Simulation summary

Co2Fe2Mn3(0001) (space group #166), slab thickness = 13.9 Å by MEAM (force field) -> surface energy σ 1.79 J/m²
ordered TlOCl0.5Br0.5 (space group #25), free-standing 2D crystal, layer count 2 by PBEsol+D3 (remark: doubtful) -> electron affinity χ 6.44 eV
InCu3Au(001) (space group #74), slab thickness = 19.1 Å by DFT-LDA -> density of states within about 0.2 eV of the Fermi energy 0.290 states/eV per atom
Si3Te4 (space group #12) by SevenNet-l3i5 (machine-learned potential) -> bulk elastic modulus 23 GPa
CrBaO4 (space group #141) by DFT (PBEsol) -> calculated largest spacing between adjacent energy levels near the Fermi level 2.495 eV, calculated E_gap (HOMO-LUMO) 2.495 eV [experimental value: CrBaO4 (Pnma): band gap 2.63 eV (powder, UV-visible diffuse reflectance)]
rock-salt KBr, neutral K monovacancy, 54-atom supercell by DFT (PBEsol) (remark: doubtful: the moment doesn't fit the electron count, so bands are partly filled on this k-mesh) -> total spin magnetic moment of the cell 0.568 μB, maximum spin magnetic moment on a single atom 0.056 μB
HgSnS2(110) (space group #2), slab thickness = 9.2 Å by HSEsol (remark: doubtful: it includes the strain energy of another functional's geometry) -> surface energy σ 0.16 J/m²
Fe4Al3Si (space group P4/mmm) by MS0 -> magnetization M 0.22 Bohr magnetons per atom
MgS(101) (space group #136), slab thickness = 10.5 Å by HSE12 (remark: doubtful: it includes the strain energy of another functional's geometry) -> surface energy σ 0.63 J/m²
Cs2MgCl4 (space group I4/mmm), (100) surface, 10.1 Å film by N12-SX -> calculated Eg^dir 5.634 eV
NbVO4 (space group #187), neutral O monovacancy (4-fold site), 24-atom supercell by rVV10 -> density of states within about 0.4 eV of the Fermi energy 0.507 states/eV per atom, spin polarisation near the Fermi level -15.65 %, total spin magnetic moment of the cell 0.620 μB, maximum spin magnetic moment on a single atom 0.580 μB
ScRhAs (space group P-62m), (10-10) surface, 17.0 Å film by r2SCAN meta-GGA -> surface energy σ 1.65 J/m²